Calculated properties

| formula | symmetry | case | theory | result | lab value |
|---|---|---|---|---|---|
| Pt₇TiSi₈ | Pm, monoclinic | - | GGA-PBEsol | computed band gap 0.00 eV | - |
| MgZn3O4 | P3m1 | -3.6% biaxial strain in the (0001) plane | rigid-ion Morse (force field) | energy relative to the unstrained cell 19.02 meV/atom; mean in-plane stress, positive in tension -7.617 GPa | - |
| Ta₃B₂Si | P3̄m1, trigonal | +2.4% uniaxial strain parallel to [0001] | DFT-LDA | mean transverse strain -0.823 % | - |
| Ni₃PdGe₄ | Pm, monoclinic | 3 GPa | GGA-PBE | density of states within about 0.2 eV of the Fermi level 0.332 states/eV per atom | - |
| Hf2Zr3O10 | I4/mmm | -1.5% biaxial strain in the (001) plane | r²SCAN | hole mass (harmonic mean over directions) 0.742 m_e | - |
| Sb₂O₅ | P2₁/c, monoclinic | 10 GPa | SevenNet-0 (machine-learned potential) | volume 11.1 Å³/atom | Sb2O5 (C2/c) at ambient pressure: volume 11.37 Å³/atom (diffraction) |
| Ta2Nb3C2N3 | Amm2 | -1% biaxial strain in the (001) plane | LAK | density of states within about 0.2 eV of the Fermi level 0.484 states/eV per atom | - |
| ZnLiSb | P6₃mc, hexagonal | +1.2% uniaxial strain parallel to [010] | HSE06@PBE | computed band gap 0.84 eV | - |